Computed values

## zinc blende GaN with Ca on 4.17% of the cation sites and Hf on 4.17% of the cation sites, stress-free, one quasi-random Ga44Ca2Hf2N48 cell
r2SCAN+rVV10 results
remark: not checked against measurements
lattice constant a: 4.538 Å

## wurtzite Al0.75Sc0.25N with Zn on 2.08% of the cation sites and O on 2.08% of the anion sites, stress-free, one quasi-random Al35Sc12ZnN47O cell
LDA results
remark: not checked against measurements
lattice constant a: 3.200 Å
cell parameter c: 4.958 Å

## Lu-substituted wurtzite AlN (8.33% cation-site substitution), (0001) film at -1% biaxial strain, one quasi-random Al44Lu4N48 cell
r2SCAN+rVV10 results
remark: not checked against measurements
lattice constant a: 3.125 Å
cell parameter c: 5.044 Å

## Pca2₁ Hf0.5Zr0.5O2 with 3.12% Zn on cation sites, compensated by vacancies on 1.56% of O sites, (111) film at -2% biaxial strain, one quasi-random Zr16Hf15ZnO63 cell
r2SCAN+rVV10 results
remark: not checked against measurements
lattice constant a: 5.201 Å
b-axis lattice constant: 5.010 Å
cell parameter c: 5.043 Å

## layered hexagonal (held flat) GaN with Mg on 2.08% of the cation sites and O on 2.08% of the anion sites, stress-free, one quasi-random Ga47MgN47O cell
r2SCAN+rVV10 results
remark: not checked against measurements
lattice constant a: 3.305 Å
cell parameter c: 4.696 Å

## wurtzite Al0.75Sc0.25N with Ca on 6.25% of the cation sites and compensating vacancies on 2.08% of the N sites, stress-free, one quasi-random Al33Sc12Ca3N47 cell
HSE06 results
remark: not checked against measurements
lattice constant a: 3.280 Å
cell parameter c: 4.961 Å

## wurtzite Zn0.67Mg0.33O with Zr on 4.17% of the cation sites and compensating vacancies on 4.17% of the cation sites, stress-free, one quasi-random Zn28Mg16Zr2O48 cell
r2SCAN+rVV10 results
remark: not checked against measurements
lattice constant a: 3.292 Å
cell parameter c: 4.992 Å

## Nb3B4 (Immm, #71), axes a < b < c
r²SCAN results
a: 3.144 Å
cell length b: 3.304 Å
cell parameter along the c axis: 14.093 Å
experiment: a = 3.137, b = 3.305, c = 14.82 Å (diffraction, on the paper's own axes)

## (Li, Nb) co-doped layered hexagonal GaN with 12.5% Li and 12.5% Nb on the cation sites, layers held flat, stress-free, one quasi-random Ga36Li6Nb6N48 cell
r2SCAN+rVV10 results
remark: not checked against measurements
lattice constant a: 3.347 Å
cell parameter c: 4.656 Å

## B-substituted wurtzite GaN (16.7% cation-site substitution), stress-free, one quasi-random Ga40B8N48 cell
PBEsol results
remark: not checked against measurements
lattice constant a: 3.074 Å
cell parameter c: 5.044 Å

## B-doped layered hexagonal AlN (4.17% of cation sites, layers held flat), clamped to the wurtzite phase's (0001) plane at +2% biaxial strain, one quasi-random Al46B2N48 cell
LDA results
remark: not checked against measurements
lattice constant a: 3.128 Å
cell parameter c: 4.317 Å

## Ruddlesden-Popper-type Sr2TiO4, (001) film clamped to the lattice of SrVO3, space group I4/mmm, the ideal Ruddlesden-Popper cell's axes a ≤ b
r2SCAN+rVV10 results
remark: not checked against measurements
a: 3.818 Å
b-axis length: 3.818 Å
unit-cell edge length c: 12.681 Å
unit-cell volume per formula unit (V/Z): 92.44 Å^3
average inter-octahedral bond angle at the shared anions: 180.0 degrees

## zb-AlN with 6.25% of the cations replaced by Zn and 2.08% of the N sites left vacant for charge compensation, stress-free, one quasi-random Al45Zn3N47 cell
r²SCAN results
remark: not checked against measurements
lattice constant a: 4.391 Å

## cubic zinc-blende GaN with 16.7% of the cations substituted by Mg and 16.7% by Ti, stress-free, one quasi-random Ga32Mg8Ti8N48 cell
r²SCAN results
remark: not checked against measurements
lattice constant a: 4.548 Å

## La/Ta co-substituted Pca2₁ Hf0.5Zr0.5O2 (La on 12.5% of cation sites, Ta on 12.5% of cation sites), stress-free, one quasi-random Hf12Zr12La4Ta4O64 cell
PBEsol results
remark: not checked against measurements; the polar phase is strongly distorted
lattice constant a: 5.348 Å
b-axis lattice constant: 5.100 Å
cell parameter c: 5.151 Å

## rock salt-type AlN:Zn,Hf (16.7% Zn, 16.7% Hf, relative to all cations), stress-free, one quasi-random Al32Zn8Hf8N48 cell
LDA results
remark: not checked against measurements
lattice constant a: 4.167 Å

## HfNiAl (P-62m, #189)
r²SCAN results
a: 6.835 Å
cell parameter along the c axis: 3.433 Å

## Zn-doped anatase TiO2 with 1 Zn on the Ti sublattice and 2 H at interstitial sites per 8 f.u., lowest arrangement found, stress-free, space group P1, the ideal anatase cell's axes a ≤ b
r2SCAN+rVV10 results
remark: not checked against measurements
a: 3.767 Å
b-axis length: 3.768 Å
unit-cell edge length c: 9.667 Å
unit-cell volume per formula unit (V/Z): 34.30 Å^3
maximum deviation from 90° of the angles between lattice vectors: 0.4 degrees

## cubic zinc-blende AlN with 33.3% of the cations substituted by Mg and 16.7% by V, stress-free, one quasi-random Al24Mg16V8N48 cell
r2SCAN+rVV10 results
remark: not checked against measurements
lattice constant a: 4.486 Å

## wurtzite BeO with Mg on 16.7% of the cation sites, stress-free, one quasi-random Be40Mg8O48 cell
LDA results
remark: not checked against measurements
lattice constant a: 2.768 Å
cell parameter c: 4.427 Å

## theta-TaN (P-6m2)
r²SCAN results
a: 2.937 Å
cell parameter along the c axis: 2.885 Å
experiment: a = 2.94, c = 2.89 Å (single crystal, single-crystal XRD)

## Y-substituted wurtzite Al0.75Sc0.25N (8.33% cation-site substitution), stress-free, one quasi-random Al32Sc12Y4N48 cell
r²SCAN results
remark: not checked against measurements
lattice constant a: 3.287 Å
cell parameter c: 5.047 Å

## Pca2₁ HfO2 with 12.5% Sc on cation sites, compensated by vacancies on 3.12% of O sites, (111) film at -2% biaxial strain, one quasi-random Hf28Sc4O62 cell
r2SCAN+rVV10 results
remark: not checked against measurements
lattice constant a: 5.157 Å
b-axis lattice constant: 5.002 Å
cell parameter c: 5.041 Å

## La/Nb co-substituted Pca2₁ ZrO2 (La on 6.25% of cation sites, Nb on 6.25% of cation sites), (001) film at +2% biaxial strain, one quasi-random Zr28La2Nb2O64 cell
LDA results
remark: not checked against measurements
lattice constant a: 5.335 Å
b-axis lattice constant: 5.153 Å
cell parameter c: 4.996 Å